When Si2N2O (Cmc21) is measured, the formation enthalpy is -888 kJ/mol (powder, 298.15 K, Knudsen-cell mass spectrometry). DFT (LDA) gives sinoite (Si2N2O) (remark: doubtful: it includes the strain energy of another functional's geometry) an E_form of -2.03 eV/atom.

DFT-PBEsol gives Al_Ru× (next to 8 Al, 3 Cu and 3 Ru) in RuCuAl2 (Cmmm) (32-atom supercell) a DOS near EF (about ±0.4 eV) of 0.302 states/eV per atom.

DFT (LDA) predicts that Ir substituting for Ru in RuCuGa4 (Pmmm) (1 in 4) has a cell parameter a of 3.116 Å, a b of 4.373 Å, a c of 6.571 Å, an avg. dopant–NN distance (8 neighbors) of 2.555 Å and a change in cell volume per atom of -0.029 %.

DFT-PBE gives the (100) surface plane of D022 NbAl3 (7.6-Å-thick slab) a work function φ of 4.08 eV.